First-principles data

At the HSE12s level, SnRu4N2O in P-6m2 shows a density of states within about 0.2 eV of the Fermi energy of 0.485 states/eV per atom.
At the r²SCAN level, Zr2Sn in I4/mmm (on the lattice of Ta2Sn) shows a calculated band gap of 0.0 eV.
According to HSE, LaLi2KP2 in P-3m1 has a calculated minimum direct band gap of 2.023 eV and a reciprocal of the direction-averaged inverse hole effective mass of 0.413 m_0.
According to GFN1-xTB (tight binding), titanium mononitride (+2.4% biaxial strain in the (111) plane) has an average volume per atom of 9 Å3/atom. Experiment gives unstrained TiN (Fm-3m) a volume of 9.49 Å³/atom (diffraction).